DFT results

Within DFT-PBEsol, ordered Mg0.2Zn0.8Se [I-4m2] is found to have a minimum optical phonon frequency ω_min at the Γ point (imaginary modes negative) of 45.77 cm^-1, an ε∞ (isotropic average) of 6.793, a direction-averaged n(0) of 2.606 and a refractive index difference ne − no of -0.032.
SbN9 [R-3] (at 2 GPa) was studied in HSE06+D3(BJ), where its minimum optical phonon frequency ω_min at the Γ point (imaginary modes negative) equals 76.71 cm^-1.
Within hybrid DFT (HSE06), Ag2HgSnSTe3 [Cm] (at 4 GPa) is found to have a calculated minimum direct band gap of 0.888 eV.
3R-molybdenum diselenide (-3% strain along [11-20], no Poisson relaxation) was studied in GLLB-SC, where its calculated minimum direct band gap equals 2.146 eV. Experiment gives unstrained MoSe2 (P63/mmc) a smallest direct gap of 1.47 eV (single crystal, optical absorption).
Within DFT (r2SCAN), Pb4SSeTe2 [R3m] (remark: without LO-TO splitting) is found to have a highest Γ-point phonon frequency of 190 cm^-1.
AgNaBeSiSe4 [I-4] was studied in DFT-PBEsol, where its conduction-band effective mass equals 0.16 m_e.
Within DFT-PBEsol, AgSn2 [Fm-3m] (+0.8% biaxial strain in the (111) plane) is found to have a mean atomic volume of 24.9 Å³/atom.
Ga2AlNO7 [Cm] was studied in SevenNet-0 (machine-learned potential), where its mean atomic volume equals 11.5 Å³/atom.
Within r²SCAN+SOC, Ag2Ga2SeSTe2 [C2] is found to have a mean atomic volume of 26.6 Å³/atom.
Within DFT (r2SCAN), MAX-phase GaMo2C is found to have an intrinsic resistivity at 300 K of 32.5 uOhm cm.
Ga2CuPt [I-4m2] was studied in hybrid DFT (HSE06), where its c13 equals 101.9 GPa, its c33 equals 231.1 GPa, its c44 equals 46.83 GPa, its Poisson's ratio νH in the Hill approximation equals 0.381, its aggregate compressional wave velocity VP equals 4.115 km s⁻¹ and its speed of sound (shear waves, polycrystal) equals 1.807 km s⁻¹.
Within DFT-PBEsol, HgCd2SeTe2 [Cm] is found to have a heat of formation of -0.34 eV per atom.